DFT results

According to r2SCAN linear response, Monte Carlo, full-Heusler Co2FeSi (transition: Curie) has a Curie temperature from linear-response exchange parameters of 1583 K. Experimentally, it has a Curie temperature of 1100 K (by vibrating-sample magnetometry, on a polycrystal).

At the r2SCAN linear response, Monte Carlo level, Fe4Pt intermetallic (I4/m) (transition: Curie) shows a Curie temperature from linear-response exchange parameters of 1787 K.

According to r2SCAN linear response, Monte Carlo, iron aluminum germanide (Fe6AlGe) (P4/mmm) (transition: Curie) has a Curie temperature from linear-response exchange parameters of 1289 K.